[PBE0@PBE] ordered ZnS₀.₅Se₀.₅ [Cm, No. 8]: calculated minimum direct band gap = 3.522 eV
[HSE06@PBE] Cd₃SeTe₂ [Imm2, No. 44], +0.75% biaxial strain in the (001) plane: calculated minimum direct band gap = 1.281 eV
[r2SCAN+D3(BJ)] trigonal Se [P3₂21, No. 154] (remark: doubtful: it relaxed to a cell whose proportions differ from the given one's by over 8%): calculated minimum direct band gap = 1.298 eV; vs measured: smallest direct gap 1.95 eV (at an unstated temperature)
[revPBE] cubic GeTe [Fm-3m, No. 225] (remark: doubtful: the gap is so narrow that the bands may be crossed or inverted): calculated minimum direct band gap = 0.141 eV
[DFT (PBE)] KYZr₂O₆ [P4/mmm, No. 123], on the lattice of KLaZr2O6: calculated minimum direct band gap = 2.970 eV
[revPBE] In2GaAlSb4 [Cm] (remark: doubtful: the gap is so narrow that the bands may be crossed or inverted): calculated minimum direct band gap = 0.043 eV
[HSE06@PBE] ordered Cd₀.₅Zn₀.₅S₀.₅Se₀.₅ [Pmm2, No. 25], +2% biaxial strain in the (010) plane, other dimensions held: calculated minimum direct band gap = 1.665 eV; vs measured: Cd0.5Zn0.5S0.5Se0.5 (wurtzite, P63mc): band gap 2.43 eV (film, 300 K, optical transmission)
[PBEsol+D3(BJ)] Bi₃SbTe₆ [Pm, No. 6], +1.5% biaxial strain in the (001) plane (remark: doubtful: the gap is so narrow that the bands may be crossed or inverted): calculated minimum direct band gap = 0.095 eV
[GW (G0W0@PBE)] ordered Mg₀.₇₅Zn₀.₂₅O [Pm-3m, No. 221], +1% uniaxial strain along [110], other dimensions held: calculated minimum direct band gap = 5.005 eV
[PBE0@PBE] ordered In₀.₂₅Ga₀.₇₅Te₀.₂₅Se₀.₇₅ [P3m1, No. 156], -2.4% biaxial strain in the (0001) plane, other dimensions held: calculated minimum direct band gap = 2.148 eV
[PBE+D3(BJ)] ReSSe [P-1], -1% biaxial strain in the (001) plane: calculated minimum direct band gap = 1.306 eV; vs measured: unstrained ReSSe (alloy, P-1): optical gap 1.39 eV (exciton peak in optical absorption)
[rev-vdW-DF2] ordered In₀.₆Ga₀.₄P₀.₈As₀.₂ [R3m, No. 160], +0.75% uniaxial strain along [0001] (remark: doubtful: the gap is so narrow that the bands may be crossed or inverted): calculated minimum direct band gap = 0.121 eV
[HSEsol] HfZrTi2O8 [P-4m2], -2.4% biaxial strain in the (110) plane, other dimensions held: calculated minimum direct band gap = 3.913 eV
[DFT (r2SCAN)] Pb4S3Se [R-3m], +4.5% shear strain between [1-100] and [0001]: calculated minimum direct band gap = 0.712 eV
[DFT-LDA] zinc-blende InP, +1.2% biaxial strain in the (001) plane: calculated minimum direct band gap = 0.275 eV; vs measured: unstrained InP (cubic (-43m), F-43m): band gap 1.35 eV
[PBE0@PBE] MgAl₂S₂Se₂ [C2, No. 5], on the lattice of MgGa2S2Se2: calculated minimum direct band gap = 4.626 eV